With PBEsol0, we obtain for AlCuCl4 in I-4, tetragonal a computed E_gap of 5.4 eV. In experiments on AlCuCl4 (P-42c), the optical gap is 4.39 eV (powder, diffuse reflectance).
With HISS, we obtain for CdCa4 in P-1, triclinic a computed E_gap of 0.0 eV.
Calculations on Au3AgLi4Te4 in C2/m, monoclinic with WC yield a computed E_gap of 0.8 eV.
Calculations on LiTa3O8 in Cm with DD-r2SCANH yield a computed E_gap of 5.4 eV.
Calculations on chalcopyrite CuBSe2 in I-42d, tetragonal (biaxially strained by +1% in the (001) plane) with TASK yield a computed E_gap of 2.1 eV.
Calculations on ordered Cs1.25K0.75S0.5Se0.5 in Cm, monoclinic with RS-DDH yield a computed E_gap of 3.8 eV.
Calculations on ordered Zn0.75Cd0.25Te in Amm2, orthorhombic with TASK yield a computed E_gap of 2.3 eV.
Calculations on NbAlPb2O6 in Fm-3m, cubic with DSH yield a computed E_gap of 4.5 eV.
With rMGGAC, we obtain for AlTlS2 in I-4m2, tetragonal (same cell size and shape as KAlS2) a computed E_gap of 2.1 eV.
With DFT-PBEsol, we obtain for Na2Te5 in C2/m, monoclinic a computed E_gap of 0.0 eV.
Calculations on ordered W2.5Mo0.5Si in P-4m2, tetragonal (same cell size and shape as V5MoSi2) with optB86b-vdW yield a computed E_gap of 0.0 eV.
With DFT (LDA), we obtain for HfO2 in Pca21 (+3.6% shear strain between [100] and [010]) a computed E_gap of 4.4 eV. When unstrained HfO2 (phase not stated) is measured, the band gap is 5.8 eV (approximate).
With DFT-r2SCAN, we obtain for Zn2SnCdTe4 in I-4, tetragonal (+1.5% [001] uniaxial strain, lateral dimensions fixed) a computed E_gap of 0.6 eV.
With DFT-r2SCAN, we obtain for AgTiB in Cmcm, orthorhombic (biaxially strained by +2.4% in the (100) plane) a computed E_gap of 0.0 eV.
Calculations on B4 MgSe (biaxially strained by -0.75% in the (11-20) plane) with DFT-HSE06 yield a computed E_gap of 3.6 eV. In the lab, unstrained MgSe (zincblende, F-43m) shows a band gap of 4.0 eV.
With PBEsol+D3(BJ), we obtain for BaNa4P2 in R-3m, rhombohedral a computed E_gap of 1.0 eV.
With DFT-HSE06, we obtain for FeGe in Pm-3m, cubic a computed E_gap of 0.0 eV. As measured, FeGe (hexagonal kagome (CoSn type), P6/mmm) has a band gap of 0 eV (metallic, no gap).
Calculations on BeRbCl3 in Cmc21, orthorhombic (+1.6% uniaxial strain parallel to [001]) with DFT-r2SCAN yield a computed E_gap of 6.0 eV.
Calculations on CaGa2Al2 in P4/nmm with DFT-PBEsol yield a computed E_gap of 0.0 eV.
Calculations on ordered Mg0.5Cd0.5GeAs2 in I-4, tetragonal with optB88-vdW yield a computed E_gap of 0.2 eV.
With DFT-PBEsol, we obtain for RbKMgH4 in I4mm a computed E_gap of 3.2 eV.
Calculations on Ag3PS4 in Pmn21, orthorhombic (biaxially strained by +0.5% in the (100) plane) with HISS yield a computed E_gap of 2.8 eV. Measurements on unstrained Ag3PS4 (Pmn21) find a band gap of 2.43 eV (powder, diffuse reflectance).
Calculations on ordered Sc0.25Al0.75N in R3m, rhombohedral (biaxially strained by +0.75% in the (0001) plane) with HSEsol yield a computed E_gap of 4.1 eV.
With PBEsol+SOC, we obtain for GaFeSi in F-43m, cubic (same cell size and shape as FeGaGe) a computed E_gap of 0.0 eV.
With DFT-HSE06, we obtain for NiAs-type TiS (-2.4% biaxial strain parallel to (10-10), zero out-of-plane strain) a computed E_gap of 0.0 eV.
With DFT-HSE06, we obtain for TiV2C2N in C2 a computed E_gap of 0.0 eV.
With DFT-PBEsol, we obtain for Ba2La2Ag2SeS5 in Cm a computed E_gap of 1.1 eV.
Calculations on CdMg2Te3 in Cc, monoclinic with DFT-HSE06 yield a computed E_gap of 2.6 eV.
With DFT-r2SCAN, we obtain for LaSF in R-3m, rhombohedral a computed E_gap of 3.3 eV. As measured, LaSF (tetragonal, PbFCl type, P4/nmm) has an optical gap of 3.0 eV (diffuse reflectance).
With DFT-HSE06, we obtain for Ag2Ba2SeTeF2 in P4mm, tetragonal (+3% biaxial strain parallel to (100), zero out-of-plane strain) a computed E_gap of 1.9 eV.
Calculations on RbN3 in R-3m, rhombohedral (same cell size and shape as KN3) with mBEEF yield a computed E_gap of 4.4 eV.
Calculations on β-cristobalite SiO2 in I-42d, tetragonal (+1% uniaxial strain parallel to [110]) with DFT (LDA) yield a computed E_gap of 5.7 eV. Experiment gives unstrained SiO2 (hexagonal, P3121) a band gap of 8.9 eV (direct).